Cd$_4$Hg$_2$SSe$_5$ (#156) (uniaxially strained by +1% along [0001]) was studied in HSE06+D3(BJ), where its calculated band gap equals 0.77 eV. TiVO$_4$ (#31) was studied in PBE, where its mass per unit volume equals 3.931 g cm⁻³, its mean nearest-neighbour distance equals 1.866 Å, its unit-cell parameter a equals 3.843 Å, its cell length b equals 3.703 Å, its lattice parameter c equals 9.665 Å and its closest interatomic contact involving vanadium equals 1.760 Å. Within PBE, ordered Sn$_{0.25}$Si$_{0.75}$O$_2$ (#10) (under biaxial strain of -1.6% in the (001) plane) is found to have a hole effective mass (harmonic mean over directions) of 1.508 m_0. PbGe3 (P-6m2) was studied in PBEsol, where its DOS near E$_F$ (about ±0.2 eV) equals 0.163 states/eV per atom. Within PBEsol, Mn$_3$Fe$_9$Co$_4$ (#47) (remark: doubtful: it includes the strain energy of another functional's geometry) is found to have an enthalpy of formation of 0.05 eV/atom. Cr$_3$Ta$_3$C$_4$ (#164) (under an applied pressure of 5 GPa) was studied in LAK, where its DOS near E$_F$ (about ±0.2 eV) equals 0.295 states/eV per atom, its DOS spin polarization near E$_F$ equals 2.32 % and its maximum atom-resolved spin moment equals 2.536 Bohr magnetons. Within PET-MAD-S 1.6 (machine-learned potential), Ti$_2$VTa$_2$C$_5$ (#166) is found to have a volume of 10.3 Å^3/atom. Within PBE, GeSi$_2$N$_4$ (#160) (uniaxially strained by -1.2% along [1$\bar{1}$00]) is found to have a m$_e$* of 0.37 m_0. Li4SrTe2Br2 (P4/mmm) was studied in SevenNet-0+D3(BJ) (machine-learned potential), where its Voigt–Reuss–Hill shear modulus equals 8.69 GPa, its Young's modulus (Voigt–Reuss–Hill average) equals 22.80 GPa, its elastic tensor component C$_{11}$ equals 29.95 GPa, its elastic tensor component C$_{12}$ equals 10.80 GPa, its elastic tensor component C$_{13}$ equals 14.20 GPa and its elastic tensor component C$_{33}$ equals 49.81 GPa. ordered BiSbSe$_{0.5}$Te$_{2.5}$ (#160) (under biaxial strain of -2.25% in the (0001) plane) was studied in MACE-MPA-0+D3(BJ) (machine-learned potential), where its volume equals 31.2 Å^3/atom. Within PBEsol, B2 cobalt aluminide (#221) is found to have a volume of 11.3 Å^3/atom. Within r2SCAN, Pb$_5$ZrCr$_4$O$_{15}$ (#35) is found to have a net magnetization of 0.00 μB/atom. Within PBEsol, Ca$_2$CdH$_6$ (#139) is found to have a DOS near E$_F$ (about ±0.2 eV) of 0.022 states/eV per atom. Within SevenNet-0+D3(BJ) (machine-learned potential), ZrPtSe$_4$ (#10) ([001]–[010] shear strain: +3.38%) (remark: without LO-TO splitting) is found to have a highest Γ-point phonon frequency of 206 cm⁻¹. Within PBEsol, ordered Ta$_{0.5}$Nb$_{0.5}$Bi (#44) (remark: without LO-TO splitting) is found to have a highest Γ-point phonon frequency of 215 cm⁻¹. CoPd$_2$NiGe$_4$ (#6) (under biaxial strain of +1% in the (001) plane) was studied in r²SCAN+rVV10, where its calculated band gap equals 0.00 eV. ordered NaGa$_{0.5}$Al$_{0.5}$O$_2$ (#10) (under an applied pressure of 7.5 GPa) was studied in PET-OMAD-S (machine-learned potential), where its volume equals 9.4 Å^3/atom. Within PBEsol, ordered AlP$_{0.25}$Sb$_{0.75}$ (#25) is found to have a volume of 26.7 Å^3/atom. Within EAM (force field), PtCuAl$_2$ (#164) is found to have a volume of 16.7 Å^3/atom. Within LDA, 1T-TaSe2 (P-3m1) (-4.5% biaxial strain in the (0001) plane, other dimensions held) is found to have a lowest zone-centre optic mode frequency (negative when imaginary) of 162.9 cm⁻¹. Within LAK, ordered Sn$_{0.5}$Ge$_{0.25}$Si$_{0.25}$ (#156) (uniaxially strained by +1% along [0001]) is found to have a DOS near E$_F$ (about ±0.2 eV) of 0.195 states/eV per atom. TlInSSe (#123) (under an applied pressure of 2 GPa) was studied in PBE, where its DOS near E$_F$ (about ±0.2 eV) equals 0.472 states/eV per atom and its average Fermi velocity equals 7.581 10⁵ m/s. PtNi$_4$Zn$_5$ (#12) (uniaxially strained by -1.5% along [100]) was studied in PBE, where its volume equals 12.7 Å^3/atom. ordered SnS$_{1.25}$Se$_{0.75}$ (#160) (uniaxially strained by -0.75% along [1$\bar{1}$00]) was studied in PBEsol, where its hole effective mass (harmonic mean over directions) equals 0.666 m_0, its energy relative to the unstrained structure equals 0.311 meV per atom and its σ (uniaxial, tension positive) equals -0.507 GPa. Bi2O2Se (I4/mmm) was studied in r2SCAN, where its volume equals 18.6 Å^3/atom. Measurements on Bi2O2Se (I4/mmm) find a volume of 18.49 Å³/atom (diffraction). Within r2SCAN, ordered WGe$_{0.5}$Si$_{1.5}$ (#6) is found to have an enthalpy of formation of -0.18 eV/atom. Ge$_2$N$_2$O (#44) (uniaxially strained by +1.5% along [010]) was studied in GLLB-SC, where its hole effective mass (harmonic mean over directions) equals 1.520 m_0. lanthanum gallate (LaGaO$_3$) (#74) (under biaxial strain of -0.75% in the (010) plane) was studied in r²SCAN+D4, where its energy relative to the unstrained structure equals 1.392 meV per atom and its average in-plane normal stress (+ tensile, − compressive) equals -2.569 GPa. LiAsNF (#160) was studied in SevenNet-0+D3(BJ) (machine-learned potential) (remark: doubtful: it relaxed to a cell whose proportions differ from the given one's by over 8%; without LO-TO splitting), where its highest Γ-point phonon frequency equals 643 cm⁻¹. Within PBEsol, schreibersite (triiron phosphide) (uniaxially strained by +1% along [001]) is found to have a net magnetization of 1.31 μB/atom. As measured, unstrained Fe3P (I-4) has a saturation moment per atom of 1.381 μB (magnetization extrapolated to infinite field and 0 K). Within WC, Rb$_4$Au$_7$Sn$_2$ (#166) (under biaxial strain of +1.5% in the (11$\bar{2}$0) plane) is found to have a DOS near E$_F$ (about ±0.4 eV) of 0.227 states/eV per atom, an energy relative to the unstrained structure of 1.535 meV per atom and an average in-plane normal stress (+ tensile, − compressive) of 0.589 GPa. Within CHGNet 0.3.0 (machine-learned potential), a free-standing 2D crystal of ordered NbSe$_{1.5}$Te$_{0.5}$ (biaxial in-plane strain ε = +3%) is found to have an energy relative to the unstrained structure of 12.82 meV per atom and a mean in-plane 2D stress (positive = tensile) of 1.831 N/m.